First-principles data

With DFT (r2SCAN), we obtain for Cr2O4(OH)·H2O (space group P1) an E(lowest non-FM order) − E(FM) of -12.8 meV per magnetic atom.
With r2SCAN+D4, we obtain for GeTe (space group P6_3mc) a mean atomic volume of 29.6 Å3/atom. When GeTe (Fm-3m) is measured, the volume is 27.16 Å³/atom (diffraction).
Calculations on MnNiGa3 (space group P3m1) (transition: Curie) with PBE linear response, Monte Carlo yield a Curie temperature from linear-response exchange parameters of 413 K.
With r2SCAN+rVV10, we obtain for CrThO4(IO3)2 (space group P2_12_12_1) an incompressibility of 51 GPa.
With a fit to the RPA's screening (on r2SCAN's bands), we obtain for CuPS3 (space group C222) an inverse range of the dielectric screening of 1.29 Å⁻¹.
With r2SCAN+U, we obtain for CoMnO3(OH) (space group Pm) a volumetric mass density of 5.33 g/cm3 and an energy relative to competing phases of 36 meV atom⁻¹.
Calculations on VMoC2 (space group P6_3/mmc) with DFT (PBE) yield a volumetric mass density of 7.35 g/cm3, a cohesive energy of the solid of 7.13 eV atom⁻¹ and a DOS at the Fermi level of 0.41 per eV per atom.
With hybrid DFT (HSE06), we obtain for HfZr2O5Te (space group Pmmn) a computed band gap of 1.39 eV.